Within PBEsol, BeZn3S4 [I-42m, no. 121] is found to have a ΔEf of -0.9 eV atom⁻¹.
Within PET-OMat-S (machine-learned potential), La2PdGa10 [I4/mmm, no. 139] is found to have a ΔEf of -0.5 eV atom⁻¹.
PdGeS2Se [C2/m, no. 12] was studied in mBEEF (remark: doubtful: it includes the strain energy of another functional's geometry), where its ΔEf equals -0.4 eV atom⁻¹.
InAl5Te3Se3 [Cm] was studied in rev-vdW-DF2, where its ΔEf equals -0.5 eV atom⁻¹.
Within SevenNet-l3i5 (machine-learned potential), Cd3S2Te [Imm2, no. 44] is found to have a ΔEf of -0.6 eV atom⁻¹.
Y2Si2O7 [P43212, no. 96] was studied in TM, where its ΔEf equals -3.3 eV atom⁻¹.
Li3PO4 [I-42m] was studied in LDA, where its ΔEf equals -2.7 eV atom⁻¹. When Li3PO4 (Pmn21) is measured, the formation enthalpy is -2096 kJ/mol (powder, 298.15 K, evaluated thermochemical data).
Ti3Mo5 [C2/m, no. 12] was studied in SevenNet-l3i5 (machine-learned potential), where its ΔEf equals -0.2 eV atom⁻¹.
RhAl3S6 [R-3, no. 148] was studied in HSE06, where its ΔEf equals -1.0 eV atom⁻¹.
Pb4SnS3Se2 [Imm2, no. 44] was studied in HSE06, where its ΔEf equals -0.5 eV atom⁻¹.
Mn3Al3SiGe2 [Fmm2, no. 42] was studied in PBEsol, where its ΔEf equals -0.3 eV atom⁻¹.
Within r2SCAN, Ag2Cu5 [I4/mmm, no. 139] is found to have a ΔEf of 0.1 eV atom⁻¹.
MnGeS4 [C2/m] was studied in HSE06 (remark: doubtful: it includes the strain energy of another functional's geometry), where its ΔEf equals -0.4 eV atom⁻¹.
A nanosheet of MnNiS4 [C2/m, no. 12] (1-layer-thick film) was studied in HSE06 (remark: doubtful: it includes the strain energy of another functional's geometry), where its ΔEf equals -0.4 eV atom⁻¹.
ordered Sn0.5Ge0.5SeS [P1, no. 1] was studied in r2SCAN+D3(BJ), where its ΔEf equals -0.4 eV atom⁻¹.
GaBN2 [Amm2, no. 38] was studied in vdW-DF3-opt2, where its ΔEf equals -0.6 eV atom⁻¹.
MnFeNi2 [R3m, no. 160] was studied in SevenNet-l3i5 (machine-learned potential), where its ΔEf equals 0.0 eV atom⁻¹.
Within PBEsol, HfNb3CN2 [Imm2, no. 44] is found to have a ΔEf of -1.1 eV atom⁻¹.
ordered Mg0.75Zn0.25Ga [Immm, no. 71] was studied in r2SCAN, where its ΔEf equals -0.1 eV atom⁻¹.
Within PET-OMat-S (machine-learned potential), Mn6Fe4CoGe [Amm2, no. 38] is found to have a ΔEf of 0.0 eV atom⁻¹.
FeTi2Si2 [P4/mbm, no. 127] was studied in rev-vdW-DF2 (remark: doubtful: it includes the strain energy of another functional's geometry), where its ΔEf equals -0.7 eV atom⁻¹.
ordered Ba0.5Sr0.5LaCo2O5 [I4/mmm, no. 139] was studied in BEEF-vdW (remark: doubtful: it includes the strain energy of another functional's geometry), where its ΔEf equals -2.1 eV atom⁻¹.
Ga7Te10 [R32, no. 155] was studied in HSE06 (remark: doubtful: it includes the strain energy of another functional's geometry), where its ΔEf equals -0.4 eV atom⁻¹. In experiments on it, the formation enthalpy is -958 kJ/mol, or -0.584 eV per atom (relying on a tabulated enthalpy of Ga₂Te₃, at 298 K, by the electromotive force method).
Within r2SCAN+D4, ordered In0.2Ga0.8P0.4As0.6 [I-4m2, no. 119] (remark: doubtful: it includes the strain energy of another functional's geometry) is found to have a ΔEf of -0.4 eV atom⁻¹.